We ran MACE-MPA-0 (machine-learned potential) on phosphorus-site silicon (next to 1 B) in GaBPSb (space group Cm) (1 in every 6 substituted) and found that its energy of substitution is 1.0 eV. We ran LDA on NaAg₂Cl₃ (space group I4/mmm) and found that its calculated min. direct gap is 2.437 eV. We ran r2SCAN on La₃ScO₆ (space group R3̄) and found that its average volume per atom is 17 A^3/atom. When a neutral interstitial hydrogen atom in Tl₂HgSiSe₄ (space group I4̄2m) (32-atom simulation cell, with respect to the elemental phases) is calculated with r2SCAN+rVV10+SOC (remark: doubtful: it includes the strain energy of another functional's geometry), the ΔEf is 1.1 eV. We ran HSE06 on indium-site cadmium in AgZnIn (space group P3m1) (1 in every 9 substituted) (remark: doubtful) and found that its D(E) averaged from about 0.4 eV below to about 0.4 eV above EF is 0.259 states/eV per atom. When a neutral Al vacancy (next to 2 Al and 10 Ni) in Ni7Al3 (space group C2/m) (30-atom cell) is calculated with PBEsol, the D(E) averaged from about 0.4 eV below to about 0.4 eV above EF is 0.948 states/eV per atom. We ran rev-vdW-DF2 on a LaAuZnAs₂(112̄0) slab (space group P3m1) (film 8.6 angstroms in thickness) (remark: doubtful: it includes the strain energy of another functional's geometry) and found that its surface energy per unit area is 0.8 J/m^2. We ran PET-OMat-S+D3(BJ) (machine-learned potential) on a CuAl₂Se₃I(010) slab (space group Cm) (film 5.8 angstroms in thickness) and found that its surface energy per unit area is 0.7 J/m^2. We ran HSE06 on Ba2Cu2SO3 (space group Fmmm) and found that its average volume per atom is 18 A^3/atom. We ran r2SCAN on a neutral yttrium monovacancy in Mg₃Y₃Pt₂Cu (space group P31m) (27-atom simulation cell, with respect to the elemental phases) and found that its ΔEf is 2.9 eV. We ran r2SCAN on sulfur-site bismuth (site 1 of 4) in ordered Cd₀.₅Zn₀.₅S₀.₅Se₀.₅ (space group Pm) (x_Bi = 12.5%) (remark: doubtful: the moment doesn't fit the electron count, so bands are partly filled on this k-mesh) and found that its total magnetic moment per cell is 0.778 Bohr magnetons and its largest on-site spin moment is 0.195 Bohr magnetons. When a neutral Li interstitial in Sr2CoNbO6 (space group Fm-3m) (40-atom cell, from the pure elements) is calculated with r2SCAN+rVV10 (remark: doubtful: the cells may be in different spin or electronic states, so their differences needn't come from the stated change), the ΔEf is 3.1 eV. When Y₈Co₃CuS₄ (space group Cm) is calculated with r2SCAN, the average distance d_avg from Cu to the 2 nearest atoms is 2.499 Å and the average distance d_avg from Co to the 2 nearest atoms is 2.345 Å. We ran r2SCAN on ordered Ge₅Sn₀.₅Si₁.₅C (space group Cm) and found that its heat of formation is 0.3 eV atom⁻¹. When Mg substituting for Al (next to 4 As) in In3Al2As4Sb (space group C2) (1 in 6) is calculated with SCAN+rVV10 (remark: doubtful: it includes the strain energy of another functional's geometry), the energy of substitution is 0.3 eV. We ran HSE06 on PdPt₂NiGe₂ (space group P3m1) and found that its D(E) averaged from about 0.2 eV below to about 0.2 eV above EF is 0.266 states/eV per atom. When Cr₄Al (space group I4/m) is calculated with HSE03, the calculated band gap is 0.0 eV. We ran rVV10 on Ca₂HgI₄ (space group R3̄m) and found that its elastic stiffness coefficient c13 is 8.84 GPa, its elastic stiffness coefficient c33 is 19.64 GPa, its elastic stiffness coefficient c44 is 6.60 GPa and its ν (Hill average) is 0.277. When yttrium-site vanadium (site 2 of 2) in YSi₃ (space group I4/mmm) (1 in every 8 substituted) is calculated with PBEsol, the D(E) averaged from about 0.4 eV below to about 0.4 eV above EF is 0.432 states/eV per atom, the degree of spin polarisation around EF is 4.08 % and the largest on-site spin moment is 1.449 Bohr magnetons. When the (110) surface of CaNiGa2 (space group Cmcm) (7.4 Å film) is calculated with r2SCAN+SOC (remark: doubtful), the D(E) averaged from about 0.2 eV below to about 0.2 eV above EF is 0.384 states/eV per atom. When a sheet of Nb3SBr7 (space group P3m1) (2 layers) is calculated with rVV10 (remark: doubtful), the electron affinity (EA) is 5.9 eV. When neutral antisite palladium on the scandium sublattice (11-fold site) in Sc₅Pd₂As (space group Fmmm) (32-atom simulation cell, with respect to the elemental phases) is calculated with r2SCAN+SOC (remark: doubtful: it includes the strain energy of another functional's geometry), the ΔEf is 0.2 eV. We ran r2SCAN on an ordered Ga₀.₂Al₀.₈P₀.₂Sb₀.₈(100) slab (space group Imm2) (film 6.4 angstroms in thickness) and found that its surface energy per unit area is 0.7 J/m^2. We ran HSE06 on a La₂Rh₃Zn(101̄0) slab (space group P6₃/mmc) (film 4.8 angstroms in thickness) and found that its E_vac − EF is 2.4 eV. We ran HSE06 on the (010) surface of YScFe2CGe2 (space group Cm) (7.7 Å film) and found that its D(E) averaged from about 0.2 eV below to about 0.2 eV above EF is 0.327 states/eV per atom, its degree of spin polarisation around EF is 25.84 % and its largest on-site spin moment is 2.230 Bohr magnetons. When palladium-site tin (11-fold site) in Pd₂Ge (space group P31m) (1 in every 18 substituted) is calculated with r2SCAN, the lattice constant a is 6.911 Å, the cell parameter along the c axis is 3.338 Å, the average distance from the dopant site to its 11 nearest neighbors is 2.867 Å and the relative change in mean atomic volume is 1.969 %. When YHBrI (space group P3̄m1) is calculated with MS0, the calculated band gap is 3.7 eV. When ordered Ga₀.₂Al₀.₈N (space group Immm) is calculated with HSE06+BSE, the binding energy Eb of the lowest-energy direct exciton is 0.370 eV and the 589 nm refractive index with excitonic contributions included is 2.258. We ran HSE06 on a neutral Al vacancy (site 2 of 2) in GaAl3N4 (space group P-4m2) (32-atom cell) (remark: doubtful: a hybrid seldom loses a moment, so this one has probably kept a false state from its start) and found that its calculated largest eigenvalue gap in the neighborhood of the Fermi level is 2.918 eV, its calculated energy gap between occupied and unoccupied states is 0.000 eV, its total magnetic moment per cell is 0.000 Bohr magnetons and its largest on-site spin moment is 0.000 Bohr magnetons. In experiments on Al0.75Ga0.25N (alloy, wurtzite, P63mc), the band gap is 5.25 eV (film, 300 K, deep-UV photoluminescence). We ran PBEsol on copper-site molybdenum in delafossite CuInO₂ (space group R3̄m) (1 in every 7 substituted) (remark: doubtful: the moment doesn't fit the electron count, so bands are partly filled on this k-mesh) and found that its calculated energy gap between occupied and unoccupied states is 0.000 eV. We ran rMS-RPBEl on the (110) surface of Sc2AsSb (space group P4/mmm) (14.0 Å film) and found that its calculated band gap is 0.0 eV. We ran PET-MAD-S 1.6 (machine-learned potential) on Fr₄OCl₂ (space group I4/mmm) (remark: without LO-TO splitting) and found that its highest optical phonon frequency at Γ is 173 cm⁻¹.